First-principles data

When SrMoF6 [C2/m, monoclinic] (ε_biax = +1.5% in the (100) plane, all other strains zero) is calculated with r2SCAN meta-GGA (remark: doubtful: it relaxed to a cell whose proportions differ from the given one's by over 8%), the net magnetic moment is 0.25 μB/atom. When TaNi [P4/mmm, tetragonal] (cell parameters taken from TaPt) is calculated with r²SCAN+rVV10, the net magnetic moment is 0.14 μB/atom. When Dy2CuAu [Fm-3m, cubic] is calculated with SCAN+rVV10, the net magnetic moment is 2.43 μB/atom. When K2ScRuO6 [Amm2, orthorhombic] (cell parameters taken from K2TiRuO6) is calculated with revTPSS, the net magnetic moment is 0.13 μB/atom. When SrVF6 [R-3m, rhombohedral] is calculated with AM05+SOC, the net magnetic moment is 0.12 μB/atom. When CaFeBiHfO6 [R3] is calculated with PBEsol+SOC (remark: not the ground state), the net magnetic moment is 0.50 μB/atom. We ran GGA-PBEsol on SmNi2P2 [Fmmm, orthorhombic] and found that its net magnetic moment is 0.00 μB/atom. We ran DFT-LDA on NbVMn2 [Fm-3m, cubic] (cell parameters taken from NbVMo2) (remark: doubtful) and found that its net magnetic moment is 0.00 μB/atom. We ran DFT-LDA on CoNbO3 [R-3] (remark: not the ground state) and found that its net magnetic moment is 0.40 μB/atom. We ran r2SCAN meta-GGA on Co4AlGa2Ge [Pmmm, orthorhombic] and found that its net magnetic moment is 0.28 μB/atom. When MnGe2SeTe2 [P3m1, trigonal] is calculated with HSE06 hybrid DFT (remark: not the ground state), the net magnetic moment is 0.83 μB/atom. When YCoSi [P4/nmm] is calculated with GGA-PBEsol, the net magnetic moment is 0.04 μB/atom. When NiZnAl [P42/mmc, tetragonal] (cell parameters taken from NiZnGa) is calculated with r2SCAN meta-GGA, the net magnetic moment is 0.00 μB/atom. When Ba2CuAuO4 [P4/mmm, tetragonal] is calculated with GGA-PBEsol (remark: doubtful), the net magnetic moment is 0.06 μB/atom. When ZrFe4Au [F-43m, cubic] is calculated with PBEsol+SOC, the net magnetic moment is 1.36 μB/atom. When MnRu2Ga [R-3m, rhombohedral] is calculated with GGA-PBEsol, the net magnetic moment is 0.00 μB/atom. We ran DFT-LDA on cubic BaFeO3 ((111)-plane biaxial strain: -1.2%) and found that its net magnetic moment is 0.68 μB/atom. In experiments on unstrained BaFeO3 (cubic perovskite, Pm-3m), the saturation moment per atom is 0.7 μB (powder, in a saturating field, magnetisation). When Pr2AlNiO6 [R-3, rhombohedral] is calculated with HSE12s, the net magnetic moment is 0.50 μB/atom. We ran optB86b-vdW+SOC on cubic Ni4N ((001)-plane biaxial strain: -2.4%) and found that its net magnetic moment is 0.23 μB/atom. When defect chalcopyrite MnGa2S4 ((001)-plane biaxial strain: -3%) is calculated with MGGAC, the net magnetic moment is 0.71 μB/atom. When TbCu2Al3 [P6/mmm] is calculated with HISS, the net magnetic moment is 1.03 μB/atom. We ran r2SCAN meta-GGA on Au2RuBr6 [R-3, rhombohedral] (cell parameters taken from Ag2RuBr6) and found that its net magnetic moment is 0.22 μB/atom. We ran r2SCAN meta-GGA on ZnCrF6 [R-3, rhombohedral] (-1.2% axial strain in the [0001] direction) and found that its net magnetic moment is 0.25 μB/atom. We ran DFT-LDA on Hf2Mn2Al3 [P6/mmm, hexagonal] (remark: not the ground state) and found that its net magnetic moment is 0.48 μB/atom. When CaZnVO4 [Imma, orthorhombic] is calculated with SOGGA, the net magnetic moment is 0.14 μB/atom. We ran r2SCAN meta-GGA on Co3PdMn4 [Im-3m, cubic] and found that its net magnetic moment is 2.16 μB/atom. We ran DFT-LDA on RuPdNi2 [P4/mmm, tetragonal] (cell parameters taken from MnPdNi2) and found that its net magnetic moment is 0.00 μB/atom. When Ba2RuZnO6 [Fm-3m, cubic] is calculated with DFT-LDA (remark: not the ground state), the net magnetic moment is 0.18 μB/atom. We ran r²SCAN+SOC on Cr5Al [P4/mmm] (remark: doubtful) and found that its net magnetic moment is 0.49 μB/atom. We ran GGA-PBEsol on wolframite-type NiWO4 (remark: not the ground state) and found that its net magnetic moment is 0.33 μB/atom. We ran DFT-LDA on MnFe7 [Fm-3m] and found that its net magnetic moment is 0.00 μB/atom. We ran DFT-LDA on CaMnF6 [R-3, rhombohedral] ([0001] axis strained by -4.5%, remaining dimensions unchanged) and found that its net magnetic moment is 0.38 μB/atom.